PBEsol run on Tm₂AlGe₂ in P4/mbm finished: mean linear thermal expansion at 300 K in the full quasi-harmonic approximation by PBEsol = 15.9 10⁻⁶/K, share of the other modes' expansion at 300 K that stiffening modes cancel, by PBEsol = 0.0 %, mismatch with 21 × 10⁻⁶/K of the mean linear thermal expansion at 300 K by PBEsol = 6.4 10⁻⁶/K
r2SCAN+rVV10 run on RbCu₂RhBr₆ in P3̄1m finished: lowest optical vibration = -42 cm⁻¹, highest vibration at Γ, with the longitudinal shift = 235 cm⁻¹
PBEsol run on CaZr₂N₃ in Immm finished: density = 5.92 g/cm³, states at Fermi level = 0.21 per eV per atom
r2SCAN, from the optical spectrum run on BaCuGa₃ in I4mm finished: plasma energy of the free electrons = 5.55 eV
HSE06 run on LaAcO₂Te in Cmcm finished: calculated band gap = 2.90 eV
r2SCAN+rVV10 run on ZrNI in R-3m finished: density = 6.10 g/cm³, energy above competing phases = 13 meV/atom, cohesive energy = 5.73 eV/atom [lab value: ZrNI (FeOCl type, Pmmn): density 5.31 g/cm³ (X-ray density, X-ray powder diffraction)]
r2SCAN run on NbWO4 in P21 finished: energy of formation = -2.42 eV per atom
isotropic Eliashberg theory in PBEsol run on MgIn₂ in Cmmm finished: superconducting temperature by isotropic Eliashberg theory = 1.2 K
rev-vdW-DF2 run on ThBi₂Te in Cmcm finished: volume = 32.7 Å³ per atom
r2SCAN+rVV10 run on BaMgH₂F₂ in Cmc2₁ finished: volume = 13.4 Å³ per atom
r2SCAN run on ScTiN₂ in Fd3̄m finished: volume = 10.3 Å³ per atom
r2SCAN run on Ag₃O in P6₃22 finished: lowest plasma frequency of any direction = 2.06 eV, highest plasma frequency of any direction = 4.01 eV, root-mean-square Fermi velocity = 5.76 10⁵ m/s, resistivity times mean free path = 37.6 10⁻¹⁶ Ω m², resistivity times mean free path, along the best axis = 20.5 10⁻¹⁶ Ω m², resistivity times mean free path, along the worst axis = 64.6 10⁻¹⁶ Ω m²
r2SCAN run on ThRe2SiC in Cmcm finished: energy of formation = -0.53 eV per atom
r2SCAN run on YbRh₂ in Fd3̄m finished: volume = 17.3 Å³ per atom [lab value: volume 17.10 Å³/atom (diffraction)]
r2SCAN run on Zn(SCN)2 in Fdd2 finished: density = 1.53 g/cm³, energy above competing phases = 299 meV/atom, cohesive energy = 4.58 eV/atom
r2SCAN run on KBe₂P₂ in I4/mmm finished: density = 2.26 g/cm³, energy above competing phases = 63 meV/atom, cohesive energy = 3.50 eV/atom, states at Fermi level = 0.18 per eV per atom